First-principles data

HSE run on Si₂GeC₃ [Cm], Cm order with 50% unlike pairs finished: theoretical band gap Eg = 2.95 eV
LDA run on Fe₄HfSrGe₄ [C2/m] (remark: doubtful: it includes the strain energy of another functional's geometry) finished: formation energy = -0.33 eV atom⁻¹
HSE run on In₂Cd₂AuRh [P4/mmm] finished: theoretical band gap Eg = 0.00 eV
optB88-vdW run on AgCu₂RhMg₄ [R3̄m] finished: density of states N(E) averaged over approximately EF ± 0.2 eV = 0.357 states/eV per atom
mBEEF run on PdUSb₂ [P4/nmm] finished: density of states N(E) averaged over approximately EF ± 0.4 eV = 0.883 states/eV per atom, highest spin magnetic moment among all atomic sites = 2.179 Bohr magnetons
WC run on MoPd2 [Fmmm], on the lattice of CrPd2 finished: density of states N(E) averaged over approximately EF ± 0.4 eV = 0.713 states/eV per atom
rigid-ion Morse (force field) run on strontium stannate [Imma], -2% biaxial strain in the (100) plane finished: cell volume per atom = 13.0 Å³/atom [experiment: unstrained SrSnO3 (Pnma): volume = 13.13 Å³/atom (diffraction)]
r²SCAN run on Pt₅Pd [C2/m], at 7.5 GPa finished: cell volume per atom = 14.8 Å³/atom
GGA-PBEsol run on triiron aluminide [I4/mmm], no spin finished: density of states N(E) averaged over approximately EF ± 0.2 eV = 2.168 states/eV per atom, E − EFM (reference started ferromagnetic) = 255.6 meV per Fe atom
vdW-DF2 run on RhRb₃O₄ [I4/mmm], on the lattice of Cs3RhO4 finished: density of states N(E) averaged over approximately EF ± 0.2 eV = 0.552 states/eV per atom, spin polarisation in the vicinity of the Fermi level = 98.74 %, highest spin magnetic moment among all atomic sites = 0.919 Bohr magnetons
GGA-PBEsol run on BAl₃P₄ [Amm2] finished: directionally averaged hole effective mass (harmonic mean) = 0.331 mₑ
HSE06@PBE run on Tl₃AsS₃ [R3m] finished: theoretical lowest direct bandgap = 1.284 eV
r²SCAN run on Hf₂Sc₃N₄ [R3̄m], -1% uniaxial strain along [0001] finished: cell volume per atom = 12.8 Å³/atom
MACE-MPA-0 (machine-learned potential) run on LuSc2ZnN [P4/mmm] finished: bulk elastic modulus = 100 GPa
rVV10 run on Nb₂NiSe₆ [C2/m] finished: cell volume per atom = 22.5 Å³/atom
GGA-PBEsol run on CoIr₂W [Ama2] finished: density of states N(E) averaged over approximately EF ± 0.2 eV = 0.720 states/eV per atom, polycrystalline shear modulus in the Voigt-Reuss-Hill approximation = 183.9 GPa, Young's modulus (Voigt–Reuss–Hill average) = 471.3 GPa, Poisson's ratio (Hill) = 0.281, longitudinal wave velocity of the polycrystalline aggregate = 5.575 km s⁻¹, polycrystalline shear wave velocity = 3.077 km s⁻¹
AM05 run on Ga5Al2P4Sb3 [R3m] (remark: doubtful: it includes the strain energy of another functional's geometry) finished: formation energy = -0.20 eV atom⁻¹
SevenNet-0 (machine-learned potential) run on Ni₄Ti₃Ge₂Si₂ [Immm] finished: wavenumber of the lowest-lying optical phonon at the Brillouin zone centre (negative if imaginary) = 63.39 cm-1
GGA-PBEsol run on WTiAs [P6̄2m] finished: cell volume per atom = 15.3 Å³/atom
GGA-PBEsol run on Ni₂TeSe₆ [P3̄1m] finished: formation energy = -0.17 eV atom⁻¹
GGA-PBEsol run on Al₆RuCo [R3m] finished: density of states N(E) averaged over approximately EF ± 0.2 eV = 0.621 states/eV per atom, spin polarisation in the vicinity of the Fermi level = 3.23 %, highest spin magnetic moment among all atomic sites = 0.785 Bohr magnetons
EAM (force field) run on Ni₆PdFe₅ [Cmmm], -1.5% uniaxial strain along [100] finished: E(ε) − E(0) = 0.458 meV atom⁻¹, uniaxial stress σ (positive in tension) = -0.784 GPa
BEEF-vdW run on ZnAg₂GeSe₂Te₂ [C2] finished: formation energy = -0.22 eV atom⁻¹
PBEsol+U+D3(BJ) run on LaLiF4 [P4/mmm] finished: cell volume per atom = 13.6 Å³/atom